First-principles data

(010) marcasite FeS2 surface in Pnnm, 8.1 Å film; PBE (remark: doubtful); ⟨dNN⟩: 2.184 Å; slab thickness between the outermost nuclei: 6.772 Å; minimum nearest-neighbour distance: 2.119 Å
(010) alpha-SnS surface in Pnma, 4.0 Å film; LDA; specific surface energy: 0.5 J/m^2
rock-salt MgSe in Fm-3m, (001) surface, 10.9 Å film; HSE06@PBE; electron affinity χ: 3.0 eV
tetragonal WMoGeSi3 in P4mm, neutral Si-on-Ge antisite defect, 24-atom cell; LDA; mean outward displacement of first-shell atoms from the defect site: -0.020 Å; maximum host-atom displacement: 0.025 Å
(110) tetragonal HgMgS2 surface in P4/mmm, 8.0 Å film; PBEsol; specific surface energy: 0.4 J/m^2
tetragonal KMgP in P4/nmm, neutral native P interstitial, 24-atom cell; PBEsol; maximum host-atom displacement: 1.107 Å
rhombohedral BiInSe2Te in R3m, nanosheet, 3 layers; PBE+D3(BJ) (remark: doubtful); electron affinity χ: 4.8 eV
rock-salt PbSe in Fm-3m, (110) surface, 6.5 Å film; revPBE (remark: doubtful: it includes the strain energy of another functional's geometry); specific surface energy: 0.5 J/m^2
triclinic Cs4H4Se3SO16 in P1; PBEsol; alloy formation enthalpy from the P21/c parent compounds CsHSO4 and CsHSeO4: 0.884 meV/atom
cubic Mg3CuO4 in Pm-3m, neutral missing O atom (next to 6 Mg), 32-atom cell, from the pure elements; PBEsol; formation enthalpy: 6.5 eV
1T-NbS2, nanosheet, 1 layer; PBE+D3(BJ); E_f: -1.0 eV atom⁻¹
γ-GaSe in R3m, nanosheet, 1 layer; r2SCAN+rVV10; ionization potential (IP): 6.2 eV; vs lab value: GaSe (P-6m2): ionisation energy = 5.4 eV (ultraviolet photoemission in ultrahigh vacuum)
LiOH in P4/nmm, sheet, 2 layers; PBE; ionization potential (IP): 4.9 eV
α-Si3N4, Bi dopant on a Si site (site 2 of 2), 1 in 12; LDA (remark: doubtful: it includes the strain energy of another functional's geometry); substitution energy: 8.6 eV
hexagonal NbVMo2S8 in P-6m2, neutral native vanadium interstitial, 36-atom cell; HSE06; total magnetization of the cell: 5.226 μB; maximum spin magnetic moment on a single atom: 2.020 μB
orthorhombic HfNb2WO8 in Pmmm; PET-OMat-S (machine-learned potential); volume per atom: 12 Å^3/atom
monoclinic CdZn3Se2Te2 in Pm, In dopant on a Zn site (site 3 of 3), 1 in 12; PET-OMat-S (machine-learned potential); substitution energy: 0.7 eV
(11-20) rhombohedral Cd5S4Se surface in R3m, 8.3 Å film; PW91; ionization potential (IP): 5.9 eV
W2SeTe3 in C2/m, sheet, 1 layer; PBEsol (remark: doubtful); ionization potential (IP): 4.7 eV
trigonal Ba2SrTi3O9 in P-3m1; PBE; bulk modulus K: 165 GPa
LaYTa2O8 in C2, Sr substituting for Y, 1 in 4; PBE; cell length a: 7.237 Å; length of lattice vector b: 11.41 Å; c lattice constant: 5.162 Å; average distance from the impurity site to the 8 nearest atoms: 2.568 Å; volumetric strain based on volume per atom: 1.866 %
Bi2Sb2SeTe5 in Pm, sheet, 1 layer; LDA (remark: doubtful); electron affinity χ: 4.8 eV
δ′-Ti2N in I41/amd, (001) surface, 11.1 Å film; PBE; vacuum work function: 3.5 eV
trigonal Ge11Si in P3m1; PET-OMAD-S (machine-learned potential); isotropic shear modulus μ (Hill approximation): 40.59 GPa; polycrystalline Young's modulus (Hill): 101.1 GPa; C11: 126.6 GPa; C12: 39.95 GPa; C13: 32.35 GPa; C33: 134.0 GPa